{"compound": "ordered KCl0.5Br0.5", "space_group": "R-3m", "system": "(0001) plane strained biaxially by -2%", "method": "PBE0@PBE", "calculated smallest direct gap [eV]": 6.603}
{"compound": "ordered In0.25Ga0.75Se", "space_group": "P3m1", "method": "DFT-LDA", "calculated smallest direct gap [eV]": 0.398}
{"compound": "ZnAl2S4", "space_group": "Fd-3m", "system": "+1.6% uniaxial strain along [110], other dimensions held", "method": "HSE06@PBE", "calculated smallest direct gap [eV]": 3.301}
{"compound": "Sr2Bi2O5", "space_group": "P21/c", "system": "in the Ba2Bi2O5 lattice", "method": "HSE06@PBE", "calculated smallest direct gap [eV]": 3.215}
{"compound": "ScPb2SbO6", "space_group": "P4/mmm", "method": "DFT (PBE)", "calculated smallest direct gap [eV]": 2.198}
{"compound": "ordered Na0.5Li0.5S", "space_group": "P3m1", "method": "PBE+D3", "calculated smallest direct gap [eV]": 1.040}
{"compound": "ordered Sn0.5Si0.5S0.5Se1.5", "system": "two-dimensional crystal", "method": "revPBE", "calculated smallest direct gap [eV]": 0.610}
{"compound": "SnMoS4", "space_group": "P-6m2", "method": "HSE06@PBE", "calculated smallest direct gap [eV]": 1.572}
{"compound": "InAlP2", "space_group": "P3m1", "system": "on the lattice of GaAlP2", "method": "GW (G0W0 from PBE)", "calculated smallest direct gap [eV]": 2.776, "expt.": "Al0.5In0.5P (alloy, F-43m): smallest direct gap = 2.69 eV (film, 5 K)"}
{"compound": "PbV2O6", "space_group": "Pnma", "system": "+3.6% shear deformation between [001] and [010]", "method": "HSE06 hybrid DFT", "calculated smallest direct gap [eV]": 3.254, "expt.": "unstrained PbV2O6 (Pnma): band gap = 2.6 eV"}
{"compound": "SnO2", "space_group": "P42/mnm", "system": "in the RuO2 lattice", "method": "RPBE", "calculated smallest direct gap [eV]": 2.156, "expt.": "SnO2 (P42/mnm): band gap = 3.6 eV (n-type)"}
{"compound": "GeSi5", "space_group": "Amm2", "method": "RPBE", "calculated smallest direct gap [eV]": 0.640}
{"compound": "ordered AlP0.5As0.5", "space_group": "R3m", "system": "in the Ga2PAs lattice", "method": "DFT (PBE)", "calculated smallest direct gap [eV]": 2.084}
{"compound": "BiInTe3", "system": "two-dimensional crystal", "method": "HSE03", "calculated smallest direct gap [eV]": 1.338}
{"compound": "SiSn", "space_group": "R3m", "method": "DFT (PBEsol)", "calculated smallest direct gap [eV]": 0.372}
{"compound": "ordered Sc0.5In0.5N", "space_group": "R-3m", "method": "DFT (PBEsol)", "calculated smallest direct gap [eV]": 1.342}
{"compound": "Al2Ga4P3As3", "space_group": "P1", "system": "uniaxial strain ε = -1% along [010]", "method": "HSEsol", "calculated smallest direct gap [eV]": 2.172}
{"compound": "ordered Sn0.5Ge0.5O", "space_group": "Cm", "method": "DFT-LDA", "calculated smallest direct gap [eV]": 1.786}
{"compound": "LaYAl2O6", "space_group": "I-42m", "method": "rSCAN", "calculated smallest direct gap [eV]": 4.155}
{"compound": "ordered Sn0.5Ge0.5O2", "space_group": "P21/c", "system": "(001) plane strained biaxially by +1.6%", "method": "GW (G0W0 from PBE)", "calculated smallest direct gap [eV]": 1.528}
{"compound": "ordered LiTa0.5Nb0.5O3", "space_group": "R-3", "system": "under an applied pressure of 3 GPa", "method": "HSE06@PBE", "calculated smallest direct gap [eV]": 4.893}
{"compound": "CuAu-ordered Al0.5Ga0.5As", "method": "GW (G0W0 from PBE)", "calculated smallest direct gap [eV]": 1.653}
{"compound": "ordered In0.25Ga0.25Al0.5Sb", "space_group": "P3m1", "system": "(0001) plane strained biaxially by -1%", "method": "DFT (PBEsol)", "remark": "doubtful: the gap is so narrow that the bands may be crossed or inverted", "calculated smallest direct gap [eV]": 0.034}
{"compound": "CsSr2AsI2", "space_group": "P-6m2", "method": "HSE06@PBE", "calculated smallest direct gap [eV]": 1.279}
{"compound": "ZrPtS2Se2", "system": "sheet, +3.2% biaxial strain in its plane", "method": "DFT (PBE)", "calculated smallest direct gap [eV]": 1.078}
{"compound": "Ga3AlP4", "space_group": "Amm2", "system": "+0.75% biaxial strain in the (001) plane", "method": "GW (G0W0 from PBE)", "calculated smallest direct gap [eV]": 2.053}
{"compound": "ordered Mg0.125Hg0.125Zn0.75S", "space_group": "P3m1", "method": "PBE0@PBE", "calculated smallest direct gap [eV]": 2.862}
{"compound": "trigonal YOF", "system": "(0001) plane strained biaxially by +1.2%", "method": "DFT (PBEsol)", "calculated smallest direct gap [eV]": 4.912, "expt.": "unstrained YOF (R-3m): band gap = 7.2 eV (powder)"}
{"compound": "ordered AlSe0.5S0.5", "space_group": "R3m", "method": "GW (G0W0 from PBEsol)", "calculated smallest direct gap [eV]": 3.355}
{"compound": "YSc2In2N5", "space_group": "R3m", "system": "uniaxial strain ε = +0.75% along [11-20]", "method": "DFT (PBEsol)", "calculated smallest direct gap [eV]": 1.663}
{"compound": "SnHfSi2O8", "space_group": "P3m1", "method": "PBE0@PBE", "calculated smallest direct gap [eV]": 5.567}
{"compound": "Ba2BiTaO6", "space_group": "R-3", "system": "(10-10) plane strained biaxially by +3%", "method": "PBE0@PBE", "calculated smallest direct gap [eV]": 4.169, "expt.": "Ba2BiTaO6 (R-3): band gap = 3.2 eV (film, 40 nm, optical absorption)"}